DFT results

With PBE+D3(BJ), we obtain for monoclinic Pt1 Se4 Ti1 [P2/m] a volume of 21 Å³/atom.
With PBEsol, we obtain for rhombohedral caesium lead chloride (CsPbCl₃) [R3m] (under biaxial strain of -0.5% in the (0001) plane) a lattice constant a of 7.898 Å, a lattice constant c of 9.801 Å, a density of 4.201 g/cm³, a mean distance to the nearest neighbour of 3.022 Å, a shortest distance from Cs to its first shell of neighbours of 3.896 Å and a longest distance from Cs to its first shell of neighbours of 4.072 Å. As measured, unstrained CsPbCl3 (cubic perovskite, Pm-3m) has a density of 4.168 g/cm³ (323 K, X-ray).
Calculations on orthorhombic In1 N3 Sc1 Y1 [Cmmm] with PBEsol yield an electron effective mass of 0.26 m_e.
With MACE-MPA-0 (machine-learned potential), we obtain for trigonal La3 O6 Y1 [P3m1] (uniaxial strain ∥ [1-100]: -2%) a volume of 16 Å³/atom.
With PET-OMat-S (machine-learned potential), we obtain for tetragonal niobium(IV) oxide (NbO₂) [I4₁/amd] (+3% biaxial (001) strain at constant perpendicular cell length) an energy relative to the unstrained cell of 39.18 meV/atom and a mean in-plane stress, positive in tension of 15.41 GPa.
With PBEsol, we obtain for orthorhombic As2 Cu1 P2 Pd5 [Fmm2] (+2.4% biaxial (010) strain at constant perpendicular cell length) a mean distance to the nearest neighbour of 2.412 Å, a shortest distance from Cu to its first shell of neighbours of 2.392 Å and a longest distance from Cu to its first shell of neighbours of 2.920 Å.
With AM05+U, we obtain for monoclinic Cd1 Mn2 Se4 Zn1 [Pm] (under biaxial strain of +3% in the (100) plane) a largest spin moment on one atom of 4.525 μB.
With PBEsol, we obtain for willemite-II Si3N4 [I-43d] (at 4 GPa) a lowest optical phonon at the zone centre (negative if imaginary) of 272.0 cm⁻¹.
With PET-OMat-S (machine-learned potential), we obtain for orthorhombic ditantalum pentoxide (Ta₂O₅) [Pmmn] (under biaxial strain of +0.75% in the (001) plane) a lowest optical phonon at the zone centre (negative if imaginary) of 23.53 cm⁻¹.
With PBEsol, we obtain for cubic disodium hexachlorostannate (Na₂SnCl₆) [Fm-3m] (remark: doubtful) a hole mass (harmonic mean over directions) of 1.292 m_e.
With r²SCAN+rVV10, we obtain for Zr2As3NS12 [Pm] an electron effective mass of 0.77 m_e.
With PBE, we obtain for orthorhombic Ag2 Br1 P1 Pb1 [Cmmm] a density of states within about 0.2 eV of the Fermi level of 0.314 states/eV per atom.
Calculations on NbSe2Br2 [C2/m] (+2.4% biaxial strain in the (001) plane) with LDA (remark: doubtful) yield a hole mass (harmonic mean over directions) of 1.468 m_e.
With PBEsol+D3(BJ), we obtain for MgZnSe2 [P3m1] an elastic constant C13 of 38.93 GPa, an elastic constant C33 of 93.94 GPa and an elastic constant C44 of 14.92 GPa.
With PBE+D3, we obtain for orthorhombic Ag1 Cs1 O1 [Cmcm] a volume of 31 Å³/atom. Measurements on Ag1 Cs1 O1 (I4/m) find a volume of 27.01 Å³/atom (diffraction).
Calculations on SnSi9 [I-4m2] with PET-OMAD-S (machine-learned potential) (remark: without LO-TO splitting) yield a highest zone-center phonon of 489 cm-1.